With revTPSS, we obtain for CuCo (space group P6$_{3}$/mmc) ((0001) in-plane biaxial strain of +0.5%) a net moment of 0.80 μB per atom.
Calculations on In2AlN3 (space group Immm) with DFT-LDA yield a volume of 11.1 Å³ per atom.
Calculations on Ni$_{2}$CoPt$_{3}$Fe$_{2}$ (space group Pmm2) with DFT (PBEsol) yield a net moment of 1.28 μB per atom.
With r2SCAN meta-GGA, we obtain for TaNbHf3Mn (space group R3m) (remark: doubtful: it includes the strain energy of another functional's geometry) an energy of formation of 0.21 eV per atom.
Calculations on 6H-SiC (P63mc before relaxation) with Vashishta (force field) yield a volume of 10.3 Å³ per atom. When it is measured, the volume is 10.36 Å³/atom (6-layer polytype, diffraction).
With MACE-MPA-0 (machine-learned potential), we obtain for Al$_{4}$WTi (space group Amm2) (+1% uniaxial strain parallel to [001]) an energy relative to the unstrained cell of 0.587 meV/atom and a uniaxial stress, positive in tension of 1.250 GPa.
Calculations on Cu2ZnSnO4 (space group P4mm) (at 4.5 GPa) with r2SCAN meta-GGA yield a density of states within about 0.2 eV of the Fermi level of 0.269 states/eV per atom.
Calculations on PtCoGeSi (space group Pm) (lattice parameters set to CoNiGeSi values) with DFT (PBEsol) yield a computed band gap of 0.00 eV.
Calculations on AlGa$_{3}$In$_{4}$N$_{8}$ (space group Pm) with PET-OMat-S+D3(BJ) (machine-learned potential) yield a bulk modulus of 148 GPa.
With DFT (PBEsol), we obtain for LiInO (space group P4/mmm) a volume of 13.2 Å³ per atom.
Calculations on Bi2Sb2SeTe5 (space group R3m) (-2.25% biaxial strain in the (0001) plane, other dimensions held) with PBE+D3(BJ) (remark: doubtful: the gap is so narrow that the bands may be crossed or inverted) yield a computed band gap of 0.08 eV.
Calculations on HfZrN$_{2}$ (space group P4/mmm) with PET-OMat-S (machine-learned potential) (remark: without LO-TO splitting) yield a top optical phonon of 486 cm⁻¹.
With DFT (PBE), we obtain for Al$_{7}$Rh$_{3}$TiW (space group P312) a volume of 15.1 Å³ per atom.
Calculations on SnWS$_{3}$Te (space group P3m1) with r²SCAN+rVV10 (remark: doubtful: it includes the strain energy of another functional's geometry) yield an energy of formation of -0.33 eV per atom.
With DFT (PBEsol), we obtain for Zr$_{2}$GeSiO$_{8}$ (space group C2/m) an energy of formation of -2.77 eV per atom.
Calculations on PtCoHo$_{2}$O$_{6}$ (space group P2$_{1}$/c) with PBE+U yield a volume of 11.7 Å³ per atom.
With DFT (PBE), we obtain for Ti$_{3}$NiLa$_{2}$O$_{10}$ (space group I-4m2) (+3% equibiaxial strain in (110), other strain components zero) a density of states within about 0.4 eV of the Fermi level of 0.208 states/eV per atom.
Calculations on TaTiPb$_{2}$O$_{6}$ (space group P4/mmm) (+1% uniaxial strain parallel to [100]) with DFT (PBE) yield a volume of 13.3 Å³ per atom.
With PET-OMAD-S (machine-learned potential), we obtain for Mg$_{2}$Sb (space group I4/mmm) a shear modulus (Hill average) of 16.92 GPa, a Young's modulus (Hill average) of 45.19 GPa, an elastic constant C11 of 77.54 GPa, an elastic constant C12 of 21.98 GPa, an elastic constant C13 of 33.46 GPa and an elastic constant C33 of 79.87 GPa.
With PBE+D3(BJ), we obtain for InGa3Se3S (space group P3m1) (+2.4% biaxial strain in the (0001) plane) a hole mass (harmonic mean over directions) of 0.130 m_e, an energy relative to the unstrained cell of 8.870 meV/atom and a mean in-plane stress, positive in tension of 2.272 GPa.
With DFT (PBEsol), we obtain for Sn$_{2}$AuCu$_{5}$ (space group Amm2) a longest distance from Cu to its first shell of neighbours of 3.125 Å.
With DFT (PBEsol), we obtain for PbCsI$_{3}$ (space group I4/mcm) (+2.4% uniaxial strain parallel to [100]) a volume of 47.3 Å³ per atom. When unstrained PbCsI3 (Pnma) is measured, the volume is 44.51 Å³/atom (295 K, diffraction).
With DFT (PBEsol), we obtain for dhcp Al (space group P6$_{3}$/mmc) a transverse speed of sound in a polycrystal of 3.300 km/s and an elastic Debye temperature of 434.9 K. Experiment gives Al (Fm-3m) a transverse speed of sound of 3.08 km/s (polycrystal, 293 K). Experiment gives Al (fcc, Fm-3m) a Debye temperature of 395 K.
With HSE06@PBE, we obtain for ZnMg$_{3}$Si$_{2}$O$_{8}$ (space group R-3m) ((0001) in-plane biaxial strain of +0.8%) a computed band gap of 5.30 eV.